First-principles data

* Pr2SiP (space group Cmcm): r2SCAN meta-GGA volume per atom 26.1 A^3/atom
* C6H14N4(010) surface (space group C2/c, monoclinic): r2SCAN+rVV10 specific surface energy 0.14 J/m^2
* Ca5Al2 (space group Ibam, orthorhombic): the RPA on formation and cohesion (on r2SCAN's orbitals) cohesive energy in the random-phase approximation 2.17 eV/atom, formation energy E_f at the RPA level -0.14 eV/atom
* Fe6Si2B(21-30) surface (space group P-62m, hexagonal): r2SCAN meta-GGA specific surface energy 2.40 J/m^2
* L12 Fe3Ga(111) surface: r2SCAN meta-GGA workfunction 4.74 eV
* MgAl4O7 (space group C2/c): r2SCAN meta-GGA formation energy per atom -3.22 eV/atom
* dolomite-type SrSn(BO3)2 (space group R-3, rhombohedral): HSE06 hybrid DFT theoretical minimum direct band gap 6.29 eV
* beta-NaBH4 (space group P42/nmc, tetragonal): r2SCAN+rVV10 theoretical minimum direct band gap 6.79 eV
* ScNi2Si2 (space group I4/mmm, tetragonal): r2SCAN meta-GGA crystal density 5.29 g cm⁻³, energy relative to the most stable decomposition products -36 meV per atom, atomisation energy per atom 5.33 eV/atom, Fermi-level density of states 0.68 per eV per atom
* Ni10ZnP3 (space group P-3m1, trigonal): r2SCAN meta-GGA volume per atom 11.0 A^3/atom [experimental value: volume 11.34 Å³/atom (diffraction)]
* Cs2Pd3 (space group C2/m, monoclinic): r2SCAN meta-GGA (remark: the magnetic order is undecided) largest local moment 0.01 μB, magnetic polarization J 0.01 T, absolute value of the spin polarization at EF 7 %
* half-Heusler MgPtSb(110) surface: r2SCAN meta-GGA specific surface energy 0.99 J/m^2
* SiAs4Te7 (space group P-3m1): HSE06 hybrid DFT theoretical minimum direct band gap 0.26 eV, theoretical band gap with SOC 0.00 eV
* TmMn6Ga2Sn4 (space group P6/mmm, hexagonal): r2SCAN meta-GGA (remark: 4f moments left out) largest local moment 3.55 μB, magnetic polarization J 0.00 T, absolute value of the spin polarization at EF 0.00 %, energy advantage of parallel spin alignment over the best alternative arrangement -4 meV per magnetic atom
* Ti4O5 (space group I4/m, tetragonal): r2SCAN meta-GGA volume per atom 10.0 A^3/atom
* Ba2ZnAs2 (space group Ibam, orthorhombic): r2SCAN meta-GGA volume per atom 30.8 A^3/atom [experimental value: volume 30.14 Å³/atom (200 K, diffraction)]
* Ti2MoC2 (space group C2/m, monoclinic): r2SCAN meta-GGA total magnetic moment per atom 0.00 μB per atom
* half-Heusler TiPtSn (space group F-43m, cubic), light: 638, lifetime: 1, gap: G0W0, bands: semilocal: a photovoltaic cell's simulation (drift-diffusion, with G0W0's gap and AMSET on r2SCAN's bands) ηPV (638 nm laser illumination) 14.85 %, open-circuit voltage under 638 nm laser illumination 0.41 V, Isc per watt of incident laser power at 638 nm 514 mA/W, J–V curve fill factor at a laser wavelength of 638 nm 70 %
* La16Al13 (space group P-62m, hexagonal): DFT (PBEsol) formation energy per atom -0.35 eV/atom
* Ag2ZrTeO6 (space group R3, rhombohedral): r2SCAN meta-GGA volume per atom 13.9 A^3/atom
* Sc2Ti3Si4(11-3) surface (space group P21/c, monoclinic): r2SCAN meta-GGA specific surface energy 1.97 J/m^2
* Na2GeS3 (space group P21/c): r2SCAN+rVV10 total magnetic moment per atom 0.00 μB per atom
* MgGaF5 (space group C2221, orthorhombic): the RPA on the volume (on r2SCAN's orbitals) V0 (RPA) 10.93 A^3/atom
* ZrPtSn (space group F-43m): r2SCAN meta-GGA highest longitudinal piezoelectric stress constant 0.02 C/m2, piezoelectric charge coefficient d33 along the direction of its maximum 0.1 pC/N, piezoelectric voltage coefficient g33 along the direction of its maximum 0.8 mV m/N, highest piezoelectric charge constant in shear 0.2 pC/N, hydrostatic piezoelectric charge coefficient 0.0 pC/N, largest squared coupling factor of the longitudinal thickness mode 0.0 %
* MgTi2O4 (space group R3m, rhombohedral), double counting: following, bands: pbesol, kelvin: 600: PBEsol+DMFT at 600 K DMFT magnetic-ion character of the band-edge states (lesser of the two edge values, 0 if there is no gap or a broad band defines it) 0.00 %
* GeIrO4 (space group Cmmm, orthorhombic): r2SCAN meta-GGA crystal density 9.02 g cm⁻³, energy relative to the most stable decomposition products 99 meV per atom, atomisation energy per atom 5.01 eV/atom, Fermi-level density of states 0.24 per eV per atom
* Ni13Ga9 (space group C2/m, monoclinic): r2SCAN meta-GGA formation energy per atom -0.38 eV/atom
* NaAgCdS2(10-11) surface (space group P3m1, trigonal): r2SCAN+rVV10 (remark: may be polar) specific surface energy 0.47 J/m^2
* Hf5CuSn3(11-22) surface (space group P63/mcm, hexagonal): r2SCAN meta-GGA workfunction 3.97 eV
* KAlTe2 (space group I4/mcm, tetragonal): r2SCAN+rVV10 K0 24 GPa
* CaMn3V4O12 (space group C2/m, monoclinic): r2SCAN+U K0 211 GPa
* HoFeAl5 (space group P4/mmm, tetragonal): PBEsol+DMFT at 600 K with a fixed double counting, paramagnetic (remark: 4f levels left out; 4f moments left out) DMFT bandgap Eg in the PM phase 0.0 eV, DMFT mass enhancement 1.30, Sommerfeld coefficient γ per formula unit from DMFT 8.8 mJ/(mol K²), largest DMFT instantaneous on-site magnetic moment (z component) 1.70 μB, maximum persistent local moment μ_loc (one Cartesian component, paramagnetic DMFT) 0.30 μB